DFT results

## ordered Sn$_{0.5}$Ge$_{0.5}$ (No. 186)
DFT (PBEsol) results
bulk modulus: 53 GPa

## TiMoCSi (R3m)
PET-MAD-S 1.6 (machine-learned potential) results
bulk modulus: 180 GPa

## CoFeMn$_{2}$ (No. 25)
MEAM (force field) results
bulk modulus: 169 GPa

## Pb3HfTi2O9 (Cm)
SevenNet-l3i5+D3(BJ) (machine-learned potential) results
bulk modulus: 104 GPa

## rhombohedral cesium germanium chloride (No. 160), lattice parameters set to CsGeBr$_{3}$ values
PET-OMAD-S (machine-learned potential) results
bulk modulus: 5 GPa

## AgBr$_{2}$K (No. 164)
PET-MAD-S 1.6 (machine-learned potential) results
bulk modulus: 26 GPa

## clausthalite (lead selenide)
DFT (r2SCAN) results
bulk modulus: 54 GPa
measured: bulk modulus = 54.1 GPa (298 K)

## AlLuN$_{2}$ (No. 123), lattice parameters set to ScAlN$_{2}$ values
DFT (PBE) results
bulk modulus: 297 GPa

## Mg$_{2}$N$_{4}$SiSn (No. 40)
MACE-MPA-0 (machine-learned potential) results
bulk modulus: 143 GPa

## HfZrTi2N4 (R3m)
PET-OMAD-S (machine-learned potential) results
bulk modulus: 253 GPa

## N$_{4}$PbSi$_{2}$ (No. 122)
GFN1-xTB (tight binding) results
bulk modulus: 135 GPa

## hexagonal cadmium sulfide
DFT (PBEsol) results
bulk modulus: 60 GPa
measured: bulk modulus = 60.7 GPa

## HfNiGe (F-43m)
DFT (PBE) results
bulk modulus: 143 GPa

## ordered Ta$_{5}$Ge$_{1.5}$Si$_{1.5}$ (No. 42)
PET-OMat-S (machine-learned potential) results
bulk modulus: 205 GPa

## ordered W$_{0.75}$Mo$_{0.25}$Fe$_{2}$ (No. 156)
SevenNet-0 (machine-learned potential) results
bulk modulus: 283 GPa

## SiGe (P63/mmc)
MACE-MPA-0 (machine-learned potential) results
bulk modulus: 77 GPa